{"formula": "BaSrZrTiO6", "sg": "Pmmm", "xc": "DFT (PBE)", "E_form [eV per atom]": -3.16}
{"formula": "MnPtSb", "sg": "F-43m, no. 216", "xc": "DFT (PBEsol)", "E_form [eV per atom]": -0.30}
{"formula": "MnFePtCo", "sg": "P4mm, no. 99", "xc": "MACE-MPA-0 (machine-learned potential)", "remark": "doubtful: it relaxed to a cell whose proportions differ from the given one's by over 8%", "E_form [eV per atom]": -0.12}
{"formula": "Hf2TiCN2", "sg": "Imm2, no. 44", "xc": "DFT (PBE)", "E_form [eV per atom]": -1.46}
{"formula": "LaY5Ta2O14", "sg": "C2/m, no. 12", "xc": "r2SCAN meta-GGA", "E_form [eV per atom]": -3.76}
{"formula": "MoGeSi", "sg": "Pmn21, no. 31", "xc": "DFT (PBE)", "remark": "doubtful: it includes the strain energy of another functional's geometry", "E_form [eV per atom]": -0.27}
{"formula": "ordered Ta0.25Nb0.75N", "sg": "P-6m2, no. 187", "xc": "DFT (PBE)", "E_form [eV per atom]": -1.13}
{"formula": "1T-PtSe2", "xc": "DFT-LDA", "remark": "doubtful: it includes the strain energy of another functional's geometry", "E_form [eV per atom]": -0.40}
{"formula": "PbSnCl4", "sg": "Pmn21, no. 31", "xc": "DFT (PBE)", "E_form [eV per atom]": -1.12}
{"formula": "Mg2AsBr", "sg": "R3m, no. 160", "xc": "DFT-LDA", "remark": "doubtful: it includes the strain energy of another functional's geometry", "E_form [eV per atom]": -0.84}
{"formula": "Nb3Al8", "sg": "C2/m, no. 12", "xc": "DFT (PBE)", "E_form [eV per atom]": -0.34}
{"formula": "Mo3Se5Te", "sg": "Cm", "case": "sheet, 1 layer", "xc": "PET-OMAD-S+D3(BJ) (machine-learned potential)", "E_form [eV per atom]": -0.45}
{"formula": "ferroelectric LiNbO3", "sg": "R3c", "xc": "DFT (PBE)", "E_form [eV per atom]": -2.57, "experimental value": "formation enthalpy -1338 kJ/mol"}
{"formula": "ordered Ge1.5SnSi0.5N4", "sg": "Pm, no. 6", "xc": "MACE-MPA-0 (machine-learned potential)", "E_form [eV per atom]": -0.11}
{"formula": "ordered Cd0.8Zn0.2S", "sg": "Cm, no. 8", "xc": "DFT (PBE)", "remark": "doubtful: it includes the strain energy of another functional's geometry", "E_form [eV per atom]": -0.66}
{"formula": "BiInSb2Te6", "sg": "Cm", "xc": "PBE+D3", "remark": "doubtful: it includes the strain energy of another functional's geometry", "E_form [eV per atom]": -0.24}
{"formula": "ordered Cd0.25Mg0.25Zn0.5O", "sg": "Amm2, no. 38", "xc": "RPBE+D3", "remark": "doubtful: it includes the strain energy of another functional's geometry", "E_form [eV per atom]": -1.51}
{"formula": "Mg3Zn3Te2Se4", "sg": "Cm, no. 8", "xc": "DFT (PBEsol)", "E_form [eV per atom]": -0.80}
{"formula": "TaSbNbAsO10", "sg": "Amm2", "xc": "MACE-MPA-0 (machine-learned potential)", "E_form [eV per atom]": -2.02}
{"formula": "Pd3Ru", "sg": "Imm2, no. 44", "xc": "DFT (PBEsol)", "E_form [eV per atom]": 0.17}
{"formula": "TaWMo2P4", "sg": "Pmm2, no. 25", "xc": "DFT (PBEsol)", "E_form [eV per atom]": -0.76}
{"formula": "beta-SiC", "xc": "PET-OMat-S+D3(BJ) (machine-learned potential)", "E_form [eV per atom]": -0.32, "experimental value": "formation enthalpy -65.3 kJ/mol, or -0.338 eV/atom (cubic, beta, 298.15 K)"}
{"formula": "Hf3S4", "sg": "C2/m, no. 12", "xc": "DFT (PBE)", "remark": "doubtful: it includes the strain energy of another functional's geometry", "E_form [eV per atom]": -1.50}
{"formula": "Heusler NbRu2Al", "xc": "DFT (PBEsol)", "E_form [eV per atom]": -0.64}
{"formula": "Hf4AgCu", "sg": "C2/m", "xc": "PET-MAD-S 1.6 (machine-learned potential)", "E_form [eV per atom]": -0.11}
{"formula": "CdI2", "sg": "R3m, no. 160", "case": "sheet, 1 layer thick", "xc": "SevenNet-l3i5 (machine-learned potential)", "remark": "doubtful: it includes the strain energy of another functional's geometry", "E_form [eV per atom]": -0.71}
{"formula": "Hf2ZrNb2S10", "sg": "Cm, no. 8", "xc": "MACE-MPA-0 (machine-learned potential)", "remark": "doubtful: it includes the strain energy of another functional's geometry", "E_form [eV per atom]": -1.29}
{"formula": "Cs2Te3", "sg": "Cmc21, no. 36", "xc": "revPBE", "remark": "doubtful: it includes the strain energy of another functional's geometry", "E_form [eV per atom]": -0.76}
{"formula": "NaLaZr2O6", "sg": "I-42m, no. 121", "xc": "DFT (PBEsol)", "E_form [eV per atom]": -3.22}
{"formula": "Al2InGa3P6", "sg": "Cm, no. 8", "xc": "DFT (PBEsol)", "E_form [eV per atom]": -0.42}
{"formula": "Sn3SeS5", "case": "sheet", "xc": "DFT (PBEsol)", "E_form [eV per atom]": -0.41}
{"formula": "Pt2Si", "sg": "I4/mmm", "xc": "MACE-MPA-0 (machine-learned potential)", "remark": "doubtful", "E_form [eV per atom]": -0.73, "experimental value": "formation enthalpy -190 kJ/mol (298.15 K, calorimetry)"}